Computed values

When ordered W0.5Mo0.5 (space group Cmme) (+2% biaxial strain in the (010) plane, other dimensions held) is calculated with DFT (PBE), the lowest zone-center optical phonon frequency (negative if imaginary) is 91.31 1/cm.

When Ga2AlAs3 (space group Imm2) (+3% uniaxial strain along [010]) is calculated with DFT (PBEsol), the lowest zone-center optical phonon frequency (negative if imaginary) is 75.47 1/cm.

When La2LuAlO6 (space group Cm) is calculated with DFT (PBE), the lowest zone-center optical phonon frequency (negative if imaginary) is -128.4 1/cm.

When Li3Co2NbO6 (space group C2/m) is calculated with MACE-MPA-0 (machine-learned potential), the lowest zone-center optical phonon frequency (negative if imaginary) is -48.35 1/cm.

We ran PBE+D3(BJ) on CuPt-ordered In0.5Ga0.5P and found that its lowest zone-center optical phonon frequency (negative if imaginary) is 60.10 1/cm.

Experimentally, unstrained AlPO4 (P3221) has an electronic permittivity of 2.32 (in the basal plane, optical value quoted from Weber's handbook). Experimentally, unstrained AlPO4 (berlinite, hexagonal, P3121) has a refractive index of 1.529 (at 589 nm). We ran DFT (r2SCAN) on AlPO4 (space group I-4) (-1% biaxial strain in the (001) plane) and found that its lowest zone-center optical phonon frequency (negative if imaginary) is 133.0 1/cm, its average ε∞ is 2.110, its long-wavelength refractive index n∞ averaged over polarisation directions is 1.452 and its Δn (ne − no) is 0.006.

Measurements on unstrained ThGeO4 (I41/amd) find a refractive index of 1.954 (at 589 nm, along c, polarizing microscope). We ran DFT (PBEsol) on scheelite-type ThGeO4 (+1.5% biaxial strain in the (001) plane) and found that its lowest zone-center optical phonon frequency (negative if imaginary) is 111.9 1/cm, its average ε∞ is 4.525, its long-wavelength refractive index n∞ averaged over polarisation directions is 2.127 and its Δn (ne − no) is -0.010.

We ran DFT (PBE) on a 2D slab of WS2 (+1% uniaxial strain along a shortest lattice vector, other dimensions held) and found that its lowest zone-center optical phonon frequency (negative if imaginary) is 279.2 1/cm.

When PbCl2 (Pnma) is measured, the electronic permittivity is 4.5 (square of refractive index) and the refractive index is 2.2 (cotunnite, at 589 nm). When cotunnite (PbCl2) (space group Pnma) is calculated with DFT (PBEsol), the lowest zone-center optical phonon frequency (negative if imaginary) is 26.43 1/cm, the average ε∞ is 5.211 and the long-wavelength refractive index n∞ averaged over polarisation directions is 2.283.

When LaSbO3 (space group P2_1/m) is calculated with DFT (PBE), the lowest zone-center optical phonon frequency (negative if imaginary) is -98.15 1/cm, the average ε∞ is 5.521 and the long-wavelength refractive index n∞ averaged over polarisation directions is 2.350.

When ordered AlAs0.5Sb0.5 (space group P3m1) is calculated with DFT (PBEsol), the lowest zone-center optical phonon frequency (negative if imaginary) is 51.95 1/cm.

We ran DFT (PBEsol) on Cu2O (space group Pn-3m) and found that its lowest zone-center optical phonon frequency (negative if imaginary) is 64.74 1/cm.

When FePt2Ni5 (space group P4/mmm) is calculated with EAM (force field), the lowest zone-center optical phonon frequency (negative if imaginary) is 72.79 1/cm.

When ordered W0.5Mo0.5Te2 (space group P-6m2) is calculated with r2SCAN+D3(BJ)-ATM, the lowest zone-center optical phonon frequency (negative if imaginary) is 21.65 1/cm.

We ran DFT (PBEsol) on rutile TiO2 (remark: doubtful) and found that its lowest zone-center optical phonon frequency (negative if imaginary) is 83.10 1/cm.

When Au3Pd4Sn2 (space group P-3m1) is calculated with DFT (PBEsol), the lowest zone-center optical phonon frequency (negative if imaginary) is 43.33 1/cm.